Calculated properties

Task: estimate the r2SCAN+rVV10 result for SrSeBr in Cmce.
Answer: volume 30.1 Å³/atom

Task: estimate the r2SCAN meta-GGA result for B4 Co4 Gd1 in P42/nmc.
Answer: volume 9.7 Å³/atom

Task: estimate the r2SCAN+U result for Ruddlesden-Popper Sr3Cr2O7.
Answer: volume 12.3 Å³/atom

Q: What does r2SCAN meta-GGA give for Au1 Mo1 Pt2 in P4/mmm?
A: The volume is 15.8 Å³/atom.

Q: What does r2SCAN+rVV10 give for Co2 Se3 Ti1 in P21/m?
A: The volume is 19.5 Å³/atom.

Q: What does r2SCAN meta-GGA give for Ir4 Sn3 Y2 Zn1 in P-4m2?
A: The volume is 20.2 Å³/atom.

Q: What does r2SCAN+rVV10 give for Ac2 K3 S6 Sm1 in C2/m?
A: The volume is 29.4 Å³/atom.

Q: What does r2SCAN meta-GGA give for Ge6 Ta2 Ti1 in C222?
A: The volume is 15.9 Å³/atom.

Task: estimate the r2SCAN meta-GGA result for Li1 Sr4 Tl3 in R-3m.
Answer: volume 34.1 Å³/atom

Q: What does r2SCAN meta-GGA give for ordered Sn0.5Ge0.5S in Pmm2?
A: The volume is 23.2 Å³/atom.

Q: What does r2SCAN meta-GGA give for Sc7RhCl12 in R-3?
A: The volume is 23.6 Å³/atom.

Q: What does r2SCAN+rVV10 give for Fe3 Se1 Te2 in Cmm2?
A: The volume is 23.7 Å³/atom.

Task: estimate the r2SCAN+rVV10 result for Pb3Bi2Te6 in R-3m.
Answer: volume 34.5 Å³/atom

Q: What does r2SCAN meta-GGA give for Al6 La1 Pd1 in P4/mmm?
A: The volume is 19.5 Å³/atom.

Task: estimate the r2SCAN+U result for Ni3(SeO3)3·H2O in P-1.
Answer: volume 12.3 Å³/atom
In experiments on it, the volume is 12.18 Å³/atom (diffraction).

Q: What does r2SCAN meta-GGA give for Pd8Si2Se in C2/m?
A: The volume is 15.0 Å³/atom.